With PBE+D3(BJ), we obtain for TiSeTe (No. 187) (fixed MoSeTe cell) a near-Fermi-level density of states (DOS, window half-width ≈ 0.2 eV) of 0.733 states/eV per atom. With PET-OMat-S (machine-learned potential), we obtain for a sheet of FeCoSeTe an enthalpy of formation of -0.18 eV/atom. With PET-OMat-S (machine-learned potential), we obtain for Mo2N (R-3m) a cell volume per atom of 12.1 A^3/atom. Experimentally, Mo2N (I41/amd) has a volume of 11.76 Å³/atom (diffraction). Calculations on FeBi2SnO6 (No. 8) with DFT (PBEsol) (remark: not the ground state) yield a near-Fermi-level density of states (DOS, window half-width ≈ 0.2 eV) of 0.277 states/eV per atom, a near-EF spin polarization of -79.56 % and a largest on-site spin moment of 3.645 μB. Calculations on orthorhombic FeSe (Cmme) (+0.75% biaxial strain in the (001) plane) with rVV10 yield a computed energy band gap of 0.00 eV. With DFT (PBE), we obtain for VO2(B) (C2/m) (+6.75% shear strain between [010] and [100]) an average nearest-neighbor distance of 1.816 Å, a smallest first-neighbour distance of oxygen of 1.700 Å and a maximum first-shell bond length around oxygen of 2.108 Å. With DFT (PBE), we obtain for Pb2HfNbO6 (No. 123) (+0.75% (100) biaxial strain) a cell volume per atom of 14.1 A^3/atom. Calculations on K2GeAs2 (No. 72) (+2% (001) biaxial strain) with DFT (PBEsol) yield a cell volume per atom of 31.2 A^3/atom. When unstrained K2GeAs2 (Ibam) is measured, the volume is 30.58 Å³/atom (diffraction). Calculations on WMo3Se8 (P-6m2) (+1% uniaxial strain along [1-100], other dimensions held) with GFN1-xTB (tight binding) yield a computed lowest direct band-gap energy E_dir of 1.103 eV. With DFT (LDA), we obtain for ZrTiSe2Te2 (No. 10) (-2.4% biaxial strain parallel to (001), zero out-of-plane strain) a computed energy band gap of 0.00 eV. Calculations on Sr2ZrTiO6 (No. 38) with MACE-MPA-0 (machine-learned potential) yield a cell volume per atom of 13.8 A^3/atom. Calculations on CaNbO3 (No. 221) (fixed CaTiO3 cell) with DFT (PBE) yield a near-Fermi-level density of states (DOS, window half-width ≈ 0.2 eV) of 0.206 states/eV per atom. With r2SCAN+rVV10, we obtain for Ge2VSbS5 (No. 156) (remark: doubtful: it includes the strain energy of another functional's geometry) an enthalpy of formation of -0.48 eV/atom. With DFT (PBE), we obtain for Bi2TiWO8 (No. 5) (ε_[010] = +1.2%, uniaxial) a directional harmonic mean hole mass ⟨1/mh*⟩⁻¹ of 0.746 m_0, a strain-induced change in total energy of 0.289 meV atom⁻¹ and an applied uniaxial stress (σ > 0 for tension) of 0.848 GPa. With DFT (LDA), we obtain for NbBGe2 (No. 160) (remark: doubtful: it includes the strain energy of another functional's geometry) an enthalpy of formation of 0.14 eV/atom. With rev-vdW-DF2, we obtain for SnTiMoTe6 (No. 8) (-1% (001) biaxial strain) a near-Fermi-level density of states (DOS, window half-width ≈ 0.2 eV) of 0.504 states/eV per atom, a strain-induced change in total energy of 1.758 meV atom⁻¹ and a mean in-plane stress (negative in compression) of -0.990 GPa.